## Y2SiSe in I41/amd
r2SCAN results
absorption cross section per particle volume (C_abs/V) for a small sphere immersed in water, 400 to 700 nm: 15 μm²/μm³
absorption cross section per particle volume (C_abs/V) for a small sphere immersed in water, 700 to 1350 nm: 6.9 μm²/μm³

## Pd3Pt4Cu in C2/m
r2SCAN results
reflectance at 450 nm: 68 %
reflectance at 550 nm: 73 %
reflectance at 633 nm: 76 %
reflectance at 650 nm: 76 %

## SrMn(SeO3)2 in P21/c
r2SCAN+U results
magnetic moment: 0.00 μ_B/atom

## VFe5Ni6 in C2/m
r2SCAN results
electronic density of states at the Fermi level N(EF): 0.54 per eV per atom

## silver indium telluride in P-4m2
r2SCAN+rVV10 results
ratio of bulk modulus to shear modulus: 3.35
compressional wave velocity: 3.26 km/s
speed of sound (transverse waves): 1.50 km/s
average sound speed v_avg: 1.69 km/s
Debye temperature (ΘD): 157 K
amorphous limit of the lattice thermal conductivity: 0.34 W/m-K
observed: AgInTe2 (I-42d): longitudinal speed of sound 3.125 km/s (polycrystal, 295 K, ultrasonic pulse-echo), mean speed of sound 1.704 km/s (polycrystal); AgInTe2 (chalcopyrite, I-42d): Debye temperature 156 K (calorimetric, 0 K value, low-temperature specific heat); AgInTe2 (diamond-like, I-42d): transverse speed of sound 1.516 km/s (ceramic, ultrasonic resonance interference)

## Hg2BrF3 in C2/m
r2SCAN+rVV10 results
electron band mass: 0.32 m_e

## SrMg2 Laves phase
r2SCAN results
unscreened plasma energy of the conduction electrons: 3.61 eV
lowest unscreened intraband plasma energy over electric-field directions: 3.46 eV
first (lowest) plasmon energy: 9.48 eV
plasmonic quality factor −ε1/ε2 at 633 nm: 2.1
solar absorptance at zero transmittance: 24 %
fraction of daylight transmitted by a 10-nm-thick film: 47 %

## Sc4Ag3Ga in P4/mmm
r2SCAN results
number of 3d electrons per scandium atom in filled states: 1.9
Sc 3d-band center vs. EF (occupied states): -1.83 eV
number of 4d electrons per silver atom in filled states: 9.7
Ag 4d-band center vs. EF (occupied states): -5.39 eV
number of 4s electrons per gallium atom in filled states: 1.3
Ga 4s-band center vs. EF (occupied states): -6.60 eV

## La2CuGa in P4/mmm
r2SCAN results
CIELAB lightness: 82
a*: -1
color parameter b*: 2
colour coordinate C* (CIELAB): 2

## Y2OI3 in C2/m
r2SCAN+rVV10 results
DOS effective mass md* of the conduction band: 1.1 m_e
effective density of states in the conduction band at 300 K: 2.9e+19 cm^-3
spacing of the two lowest CBs: 1.10 eV
mh*: 6.2 m_e
m*_DOS,h: 7.5 m_e
hole effective density of states (Nv) at 300 K: 5.2e+20 cm^-3

## Rb2CdSnBr6 in R-3
r2SCAN+rVV10 results
electric field gradient (EFG) Vzz at rubidium nuclei: 1.99 ×10²¹ V/m²
Rb-site field-gradient asymmetry parameter: 0.00
magnitude of the Rb quadrupole coupling constant: 6.43 MHz
highest Rb NQR frequency: 3.21 MHz
electric field gradient (EFG) Vzz at cadmium nuclei: 0.93 ×10²¹ V/m²
Cd-site field-gradient asymmetry parameter: 0.00

## WNiIr2 in I4/mmm
r2SCAN results
reflectance at 450 nm: 59 %
reflectance at 550 nm: 54 %
reflectance at 633 nm: 56 %
reflectance at 650 nm: 56 %

## Yb2CdSb2 in Cmc21
r2SCAN+rVV10 results
CIELAB lightness: 68
a*: 0.00
color parameter b*: -10
colour coordinate C* (CIELAB): 10

## In3AsS3 in Cm
r2SCAN+rVV10 results
E(VB) − E(VB−1): 0.64 eV

## K4YAc3O8 in R-3m
r2SCAN shifted to the HSE06 gap + spin-orbit coupling results
long-wavelength refractive index: 1.83
high-frequency relative permittivity: 3.34
refractive index at 589 nm: 1.86
static electronic birefringence: 0.074
birefringence at 589 nm: 0.081
Abbe number (νd): 36

## Na2FeS2 in Ibam
r2SCAN results
Fe–S nearest-neighbor distance: 2.33 Å
Na–S nearest-neighbor distance: 2.80 Å